DFT results

With PBE+D3(BJ), we obtain for In4Se3S (P3m1, No. 156) a volume of 28.4 Å³ per atom. Calculations on SrCaAsI (Pmm2, No. 25) with GW (G0W0 from PBE) yield a calculated band gap of 1.66 eV. With GLLB-SC, we obtain for Zn2As2O7 (C2/m) (at 3 GPa) a hole mass (harmonic mean over directions) of 1.907 m_e. With DFT-PBE, we obtain for AlSb (P-6m2) a volume of 23.0 Å³ per atom. In the lab, AlSb (F-43m) shows a volume of 28.86 Å³/atom (diffraction). Calculations on GeSc2Te4 (I-4m2, No. 119) with DFT (LDA) (remark: doubtful: the gap is so narrow that the bands may be crossed or inverted) yield a calculated smallest direct gap of 0.081 eV. Calculations on Ni2GeSi (Pmn21) (+2% uniaxial strain along [010]) with PW91 yield a calculated band gap of 0.00 eV. With DFT-PBE, we obtain for B3 MgSe a shear modulus (Hill average) of 16.23 GPa, a Young's modulus (Hill average) of 43.48 GPa, an elastic constant C11 of 57.57 GPa, an elastic constant C12 of 39.01 GPa and an elastic constant C44 of 23.59 GPa. With GW (G0W0 from PBE), we obtain for In3BN4 (P3m1, No. 156) a calculated band gap of 0.50 eV. With PET-OMAD-S (machine-learned potential), we obtain for SrCa4S5 (R-3m) an elastic constant C44 of 45.87 GPa, a Poisson's ratio (Hill average) of 0.233, a longitudinal speed of sound in a polycrystal of 6.119 km/s, a transverse speed of sound in a polycrystal of 3.609 km/s and an elastic Debye temperature of 417.7 K. Calculations on CuAsBr2I2 (P2/m, No. 10) (P = 1.5 GPa) with PBE+D3(BJ) yield a lattice constant a of 6.092 Å, a lattice constant b of 3.881 Å, a lattice constant c of 6.838 Å, a density of 5.673 g/cm³, a mean distance to the nearest neighbour of 2.709 Å and a mean distance from the As site to its 6 nearest neighbours of 2.742 Å. Calculations on perovskite RbMnF3 (Pm-3m, No. 221) with hybrid DFT (HSE06) yield a calculated band gap of 5.51 eV. With GFN1-xTB (tight binding), we obtain for Al2PAs (Pmn21, No. 31) (under biaxial strain of +0.8% in the (001) plane) an energy relative to the unstrained cell of 1.243 meV/atom and a mean in-plane stress, positive in tension of 1.147 GPa. Calculations on Ba2SrTi3O9 (P4mm, No. 99) with DFT (r2SCAN) yield a volume of 12.6 Å³ per atom. Calculations on Au2ZnSnSe4 (Ama2, No. 40) with PET-OMAD-S (machine-learned potential) yield a volume of 25.7 Å³ per atom. Calculations on MgHgSe2 (R3m) with DFT-PBE yield a lowest optical phonon at the zone centre (negative if imaginary) of 34.49 cm⁻¹. With r2SCAN+rVV10, we obtain for Ag2CuAl (I-4m2) a density of states within about 0.2 eV of the Fermi level of 0.299 states/eV per atom and a mean Fermi velocity of 10.87 10⁵ m/s. With GFN1-xTB (tight binding), we obtain for an atomically thin sheet of WMoSe4 (in-plane strain: +1.5%, biaxial) a calculated smallest direct gap of 1.457 eV. Calculations on PbSi2N4 (P21/m) with GFN1-xTB (tight binding) yield a calculated band gap of 0.98 eV. Calculations on an atomically thin sheet of Sn2SSe with MS2 yield a calculated band gap of 1.26 eV. With SevenNet-l3i5 (machine-learned potential), we obtain for rock-salt ZrN (Fm-3m, No. 225) (-2.4% uniaxial strain parallel to [001]) a volume of 12.1 Å³ per atom. In experiments on unstrained ZrN (Fm-3m), the volume is 11.99 Å³/atom (diffraction). With DFT (r2SCAN), we obtain for hcp Hf (P63/mmc) (remark: doubtful) a mean Fermi velocity of 4.274 10⁵ m/s. Calculations on CdBe3F8 (C2/m, No. 12) with PET-MAD-S 1.6 (machine-learned potential) yield a volume of 9.0 Å³ per atom. Calculations on HfNbTi2O8 (Pmmm, No. 47) (under biaxial strain of -2.4% in the (001) plane) with DFT (r2SCAN) yield a lattice constant a of 2.989 Å, a lattice constant b of 6.461 Å, a lattice constant c of 6.785 Å, a density of 6.274 g/cm³, a mean distance to the nearest neighbour of 1.966 Å and a shortest distance from O to its first shell of neighbours of 1.903 Å. With PBEsol+D3, we obtain for NaLiS2 (P3m1, No. 156) a hole mass (harmonic mean over directions) of 1.237 m_e. Calculations on LuGa2AlSe6 (R3, No. 146) with r2SCAN+rVV10 (remark: doubtful: it includes the strain energy of another functional's geometry) yield a formation energy of -0.95 eV per atom. With DFT-PBEsol, we obtain for SnGe3 (P-6m2, No. 187) (under biaxial strain of +2% in the (0001) plane) an energy relative to the unstrained cell of 7.824 meV/atom and a mean in-plane stress, positive in tension of 2.520 GPa. With PBE+U, we obtain for MnZnCo4O8 (F-43m, No. 216) a magnetic moment of 0.36 μB per atom. Calculations on Mg2SSe (F-43m) with PET-OMAD-S+D3(BJ) (machine-learned potential) yield a volume of 23.5 Å³ per atom. Calculations on GeSiO4 (P2) (-0.5% uniaxial strain along [001]) with DFT-PBEsol yield an energy relative to the unstrained cell of 0.029 meV/atom and a uniaxial stress, positive in tension of -0.277 GPa. With vdW-DF-C09, we obtain for Zn4GeSi3N8 (P-4, No. 81) (under biaxial strain of +1.6% in the (110) plane) a calculated smallest direct gap of 2.992 eV. With LAK, we obtain for an atomically thin sheet of GeSe (-1.6% in-plane uniaxial strain perpendicular to the shortest lattice vector) an electron effective mass of 0.33 electron masses. Calculations on θ-Al2O3 with DFT-PBEsol yield a volume of 9.5 Å³ per atom. As measured, it has a volume of 9.37 Å³/atom (diffraction).